Crystal & Space group & Case & Theory & Ionisation energy [eV] & expt. \\
\hline
3R-WS2 & R3m & sheet, 1 layer & r2SCAN+D3(BJ) & 5.93 & WS2 (R3m): ionisation energy 5.74 eV (film, 1 layer) \\